First-principles data

vacancy-ordered double perovskite SnCs$_2$Cl$_6$, -0.5% biaxial strain in the (001) plane by AM05 => atomic volume 33.7 Å3/atom; vs experiment: unstrained SnCs2Cl6 (Fm-3m): volume 30.78 Å³/atom (diffraction)
LaSF (space group P4/nmm, No. 129), +3% biaxial strain in the (001) plane by DFT-PBEsol => atomic volume 18.9 Å3/atom; vs experiment: unstrained LaSF (P4/nmm): volume 19.09 Å³/atom (diffraction)
Al$_2$Ta$_3$TiC$_2$ (space group P3m1, No. 156) by DFT-r2SCAN => atomic volume 14.1 Å3/atom
rock-salt ScP by MS2 => atomic volume 18.8 Å3/atom; vs experiment: volume 18.74 Å³/atom (diffraction)
zinc-blende ZnO by DFT-PBE (remark: without LO-TO splitting) => highest phonon wavenumber at q = 0 (without LO–TO splitting) 363 cm^-1; vs experiment: ZnO (P63mc): highest zone-centre phonon 551.7 cm⁻¹ (single crystal, 10 K, inelastic neutron scattering)
delafossite InAgO$_2$, -0.5% biaxial strain in the (0001) plane by DFT-PBEsol => a-axis length 3.258 Å, c-axis lattice parameter 18.88 Å, mass per unit volume 7.308 g cm⁻³, mean nearest-neighbour (NN) spacing 2.092 Å, shortest Ag–neighbor distance in the first coordination shell 2.067 Å, distance from Ag to its farthest first-shell neighbor 2.067 Å; vs experiment: unstrained InAgO2 (3-layer polytype, R-3m): a = 3.276, c = 18.875 Å (powder X-ray diffraction)
MgZnTe2 (space group P-4m2) by DFT-PBEsol => atomic volume 30.5 Å3/atom
cristobalite-type BAsO$_4$ by PET-OMAD-S (machine-learned potential) => elastic modulus C$_{44}$ 52.28 GPa, Voigt-Reuss-Hill Poisson ratio ν$_{VRH}$ 0.181, longitudinal wave speed c$_L$ in a polycrystal 5.630 km s⁻¹, transverse elastic wave velocity in the polycrystal 3.514 km s⁻¹, Debye temperature derived from elastic moduli 508.8 K
rutile SnO$_2$ by DFT-PBEsol => K$_0$ 192 GPa; vs experiment: bulk modulus 205 GPa
Cu$_2$AgIr (space group P3m1, No. 156) by PET-OMAD-S (machine-learned potential) => lowest optical-branch frequency at the BZ center (negative for an imaginary mode) 55.98 cm^-1
beta-AlCo by DFT-PBE => density of states within about 0.4 eV of the Fermi energy 0.419 states/eV per atom
TaTi$_2$ZrN$_4$ (space group P4mm, No. 99) by DFT-PBE => density of states within about 0.2 eV of the Fermi energy 0.416 states/eV per atom
L12 InSc$_3$ by PET-OMAD-S (machine-learned potential) => longitudinal wave speed c$_L$ in a polycrystal 4.881 km s⁻¹, transverse elastic wave velocity in the polycrystal 2.914 km s⁻¹, Debye temperature derived from elastic moduli 342.0 K; vs experiment: InSc3 (P63/mmc): Debye temperature 343 K (from elastic constants, sound velocity)
CuLaO$_2$ (space group C2/m, No. 12) by PBEsol+U => theoretical energy gap 3.00 eV
IrPt$_3$ (space group P-6m2, No. 187), on the lattice of Ru3Ir by DFT-PBEsol => bulk resistivity at room temperature 13.7 μΩ-cm
TaKO$_3$ (space group Pm-3m, No. 221), -3% uniaxial strain along [001] by DFT-PBEsol (remark: without LO-TO splitting) => highest phonon wavenumber at q = 0 (without LO–TO splitting) 644 cm^-1; vs experiment: unstrained TaKO3 (Pm-3m): highest zone-centre phonon 543 cm⁻¹ (powder, 300 K, infrared reflectivity)